With optB86b-vdW, we obtain for SiAsS (Pnna, #52) a V/N of 23 A^3/atom. Calculations on LaIr$_2$In$_7$ (I4/mmm, #139) with r2SCAN yield a V/N of 24 A^3/atom. Calculations on Sr3Sn2O7 (Cmcm) with HSE06 yield a V/N of 14 A^3/atom. As measured, Sr3Sn2O7 (Cmcm) has a volume of 14.12 Å³/atom (diffraction). Calculations on Hg$_3$TeSe$_2$ (Imm2, #44) with r2SCAN yield a V/N of 31 A^3/atom. Calculations on β-Ge3N4 (P63/m) (no spin) with r2SCAN yield a V/N of 12 A^3/atom. Calculations on zinc thioaluminate (I-4, #82) with r2SCAN yield a V/N of 21 A^3/atom. Experiment gives ZnAl2S4 (Fd-3m) a volume of 17.88 Å³/atom (diffraction). With r2SCAN, we obtain for Sc3Ga2Ge3 (I4cm) a V/N of 18 A^3/atom. With r2SCANh, we obtain for α-niobium dioxide a V/N of 12 A^3/atom. In the lab, NbO2 (I41/a) shows a volume of 11.72 Å³/atom (diffraction). With r2SCAN, we obtain for YFe3 (P63/mmc) a V/N of 16 A^3/atom. Calculations on TiNb$_4$Mo$_3$ (Pmmm, #47) with revTPSS yield a V/N of 17 A^3/atom. Calculations on Ni$_2$V$_4$O$_9$ (Cc, #9) with r2SCAN+U yield a V/N of 10 A^3/atom. Calculations on La$_5$AgTe$_4$ (C2/m, #12) with r2SCAN yield a V/N of 34 A^3/atom. With r2SCAN, we obtain for Nb$_4$O$_5$ (P4$_2$/nmc, #137) a V/N of 12 A^3/atom. Measurements on it find a volume of 11.83 Å³/atom (diffraction). Calculations on Li$_5$GeAs$_3$ (C2/c, #15) with r2SCAN yield a V/N of 18 A^3/atom. Calculations on Pb$_4$GeTeS$_4$ (R-3m, #166) with r2SCAN+rVV10 yield a V/N of 26 A^3/atom.